Simulation summary

Within HSE06 hybrid DFT, FrK₄Br₅ (space group Immm) (uniaxial [010] strain of +2.4%) is found to have a theoretical minimum direct band gap of 5.267 eV.
WMoS₄ (space group P6̄m2) (biaxial ε∥ = +3%, (0001) plane) was studied in HSE06+D3(BJ), where its theoretical minimum direct band gap equals 1.546 eV. As measured, unstrained WMoS4 (alloy, P63/mmc) has a smallest direct gap of 1.85 eV (photoluminescence).